{"compound": "cubic perovskite CaPdH3", "method": "LDA", "formation energy [eV per atom]": -0.7}
{"compound": "Ta3VSe8", "space_group": "P3m1", "method": "PBEsol", "density of states within about 0.4 eV of the Fermi level [states/eV per atom]": 0.618, "spin polarisation near the Fermi level [%]": -7.80, "largest spin moment on one atom [μB]": 0.810}
{"compound": "monoclinic Hf2WTiO8", "space_group": "C2/m", "system": "under biaxial strain of -0.8% in the (010) plane", "method": "PBE", "longest distance from Hf to its first shell of neighbours [Å]": 2.096, "strain normal to the (010) plane [%]": 0.644}
{"compound": "ferroelectric orthorhombic ZrO2", "system": "under biaxial strain of +1% in the (001) plane", "method": "PET-OMAD-S (machine-learned potential)", "energy relative to the unstrained cell [meV/atom]": 2.971, "mean in-plane stress, positive in tension [GPa]": 4.169}
{"compound": "beta-PtTi", "method": "MACE-MPA-0 (machine-learned potential)", "elastic constant C11 [GPa]": 93.48, "elastic constant C12 [GPa]": 162.8, "elastic constant C44 [GPa]": 51.93}
{"compound": "tetragonal CrN", "space_group": "I4/mmm", "system": "under biaxial strain of +0.5% in the (001) plane", "method": "SevenNet-l3i5 (machine-learned potential)", "volume [Å³ per atom]": 9, "measured": "unstrained CrN (Fm-3m): volume 8.92 Å³/atom (diffraction)"}
{"compound": "orthorhombic W2TiVO8", "space_group": "Pmmm", "system": "under +1.8% shear between [010] and [001]", "method": "PBE", "density of states within about 0.4 eV of the Fermi level [states/eV per atom]": 0.646, "energy relative to the unstrained cell [meV/atom]": 2.974}
{"compound": "tetragonal WCu", "space_group": "P4/mmm", "method": "LDA", "volume [Å³ per atom]": 13}
{"compound": "rock-salt SnS", "space_group": "Fm-3m", "method": "rev-vdW-DF2", "volume [Å³ per atom]": 25, "measured": "volume 24.39 Å³/atom (diffraction)"}
{"compound": "trigonal MnFe2Ni9", "space_group": "P-3m1", "system": "under biaxial strain of -0.75% in the (0001) plane", "method": "PBEsol", "net magnetic moment [μB per atom]": 1.2}
{"compound": "SnSi7C8", "space_group": "Cm", "system": "-4.5% uniaxial strain along [001]", "method": "LDA", "calculated band gap [eV]": 1.4}
{"compound": "alpha-Si3N4", "system": "+1% equibiaxial strain in (11-20), other strain components zero", "method": "PBEsol", "mean electron effective mass [electron masses]": 0.72, "measured": "Si3N4 (amorphous): electron mass 0.5 m_e (film, approximate value)"}
{"compound": "trigonal YInN2", "space_group": "P-3m1", "system": "in the unit cell of YScN2", "method": "PBEsol", "mean distance to the nearest neighbour [Å]": 2.330, "mean distance from the In site to its 6 nearest neighbours [Å]": 2.314}
{"compound": "MgCl2", "space_group": "Cmcm", "method": "PET-MAD-S 1.6+D3(BJ) (machine-learned potential)", "energy relative to the octahedral (1T) structure [meV/atom]": 236.9}
{"compound": "rhombohedral RhCo", "space_group": "R-3m", "system": "under biaxial strain of +2.4% in the (11-20) plane", "method": "PW91", "net magnetic moment [μB per atom]": 1.2}
{"compound": "CoCl2", "system": "sheet, +1% uniaxial strain in its plane, at right angles to a shortest lattice vector", "method": "PBE+U", "electron affinity [eV]": 4.8}
{"compound": "triclinic Mg2Zn2Si4P3N5", "space_group": "P1", "system": "uniaxial [100] strain of +2%", "method": "PET-OMat-S (machine-learned potential)", "energy relative to the unstrained cell [meV/atom]": 4.205, "uniaxial stress, positive in tension [GPa]": 4.914}
{"compound": "BiSc3Se2Te4", "system": "isolated sheet", "method": "LDA", "remark": "doubtful", "ionization potential [eV]": 5.9}
{"compound": "trigonal LaBiGa2O6", "space_group": "P-3m1", "method": "HSE06@PBE", "calculated smallest direct gap [eV]": 3.964}
{"compound": "face-centered cubic Mo", "method": "SCAN", "density of states within about 0.2 eV of the Fermi level [states/eV per atom]": 1.167, "mean Fermi velocity [10⁵ m/s]": 5.673}
{"compound": "trigonal ordered In0.25Ga0.75N", "space_group": "P3m1", "system": "under biaxial strain of +0.5% in the (0001) plane", "method": "PBE", "lattice constant a [Å]": 3.322, "lattice constant c [Å]": 10.81, "density [g/cm³]": 6.111, "mean distance to the nearest neighbour [Å]": 1.988, "shortest distance from N to its first shell of neighbours [Å]": 1.948, "longest distance from N to its first shell of neighbours [Å]": 2.200}
{"compound": "tetragonal Mg2Pb3Se5", "space_group": "I4/mmm", "method": "HSE03", "calculated smallest direct gap [eV]": 1.026}
{"compound": "monoclinic ordered Sc0.5Al0.5N", "space_group": "Cm", "system": "uniaxial [001] strain of -1.5%", "method": "LAK", "hole mass (harmonic mean over directions) [m_e]": 1.001}
{"compound": "trigonal PdPtSbBi", "space_group": "P3m1", "method": "MS2", "density of states within about 0.2 eV of the Fermi level [states/eV per atom]": 0.549, "mean Fermi velocity [10⁵ m/s]": 7.013}
{"compound": "Sr3HfTi2O9", "space_group": "P4/mmm", "system": "+6.75% shear strain between [100] and [001]", "method": "r2SCAN", "shear stress [GPa]": 7.021}
{"compound": "trigonal Se", "space_group": "P3_221", "method": "PBEsol", "shear modulus (Hill average) [GPa]": 20.22, "Young's modulus (Hill average) [GPa]": 49.54, "elastic constant C11 [GPa]": 38.44, "elastic constant C12 [GPa]": 10.83, "elastic constant C13 [GPa]": 29.60, "measured": "shear modulus 6.46 GPa (gray), Young's modulus 24 GPa, C11 18.7 GPa (hexagonal, single crystal, 300 K), C12 6.6 GPa (at room temperature, on a single crystal), C13 25.2 GPa (trigonal, single crystal, 298 K)"}
{"compound": "rutile-type SiO2", "method": "LDA", "volume [Å³ per atom]": 8, "measured": "volume 7.79 Å³/atom (diffraction)"}
{"compound": "orthorhombic HfWSbP", "space_group": "Imm2", "system": "under biaxial strain of +2.4% in the (001) plane", "method": "PBE", "remark": "doubtful", "mean Fermi velocity [10⁵ m/s]": 3.586}
{"compound": "cubic SrSe", "space_group": "Fm-3m", "system": "in the unit cell of SrTe", "method": "LDA", "bulk modulus [GPa]": 19, "measured": "unstrained SrSe (6-coordinated): bulk modulus 45.2 GPa"}
{"compound": "monoclinic Mg2P2O7", "space_group": "C2/m", "system": "in the unit cell of Mg2As2O7", "method": "r2SCAN", "remark": "doubtful", "hole mass (harmonic mean over directions) [m_e]": 2.620}
{"compound": "monoclinic La3YO6", "space_group": "Pm", "method": "LDA (VWN)", "calculated band gap [eV]": 3.7}
{"compound": "trigonal PtCo2Ni", "space_group": "P3m1", "method": "PBE", "remark": "doubtful: it includes the strain energy of another functional's geometry", "formation energy [eV per atom]": 0.0}